ordered Cs$_{0.5}$K$_{2.5}$P (space group P3m1, trigonal) by DFT (PBEsol) → heat of formation -0.21 eV per atom
Sc2ZrPd (space group P4/mmm) by MS2 → heat of formation -0.42 eV per atom
Na2HfF6 (space group P-31m) by r2SCAN meta-GGA → heat of formation -3.64 eV per atom
Pb3S2Te (space group P-3m1), P3m1 order with 17% unlike pairs by DFT-LDA (remark: doubtful: it includes the strain energy of another functional's geometry) → heat of formation -0.49 eV per atom
Pt$_6$Te$_5$S (space group R32, rhombohedral) by SevenNet-0 (machine-learned potential) → heat of formation -0.20 eV per atom
C$_{18}$H$_{10}$Cl$_2$O$_2$Se$_2$ (space group P$\bar{1}$, triclinic) by r2SCAN+D3(BJ)-ATM → heat of formation -0.13 eV per atom
Li2ZnGeS2Se2 (space group Fmm2) by HSE06 hybrid DFT (remark: doubtful: it includes the strain energy of another functional's geometry) → heat of formation -0.93 eV per atom
Ti$_4$Se$_6$TeS (space group P1, triclinic) by rVV10 → heat of formation -1.07 eV per atom
PuOs2Si2 (space group I4/mmm) by mBEEF (remark: doubtful: it includes the strain energy of another functional's geometry) → heat of formation -0.54 eV per atom
rubidium potassium selenide RbKSe$_5$ (space group Cm, monoclinic) by HSE06 hybrid DFT (remark: doubtful: it includes the strain energy of another functional's geometry) → heat of formation -0.60 eV per atom
fluorite-type PtAl2 (space group Fm-3m) by DFT-LDA → heat of formation -0.89 eV per atom; vs observed: formation enthalpy -252 kJ/mol (quoted from the de Boer and Pretorius compilations)
intermetallic Ta$_4$Al (space group Fmmm, orthorhombic) by PET-OMat-S (machine-learned potential) → heat of formation -0.08 eV per atom; vs observed: Ta4Al (phase not stated): formation enthalpy -43.5 kJ/mol (298 K, Knudsen effusion mass spectrometry)
LuRuZn4 (space group F-43m) by OFR2 → heat of formation -0.32 eV per atom
Zr3GaC (space group Cmcm) by TM (remark: doubtful: it includes the strain energy of another functional's geometry) → heat of formation -0.79 eV per atom
thallium cadmium chromium chloride TlCdCrCl$_6$ (space group P312, trigonal) by HSE06 hybrid DFT (remark: doubtful: it includes the strain energy of another functional's geometry) → heat of formation -1.27 eV per atom
gold copper gallium sulfide AuCu$_2$GaS$_4$ (space group Ama2, orthorhombic) by GAM (remark: doubtful: it includes the strain energy of another functional's geometry) → heat of formation -0.13 eV per atom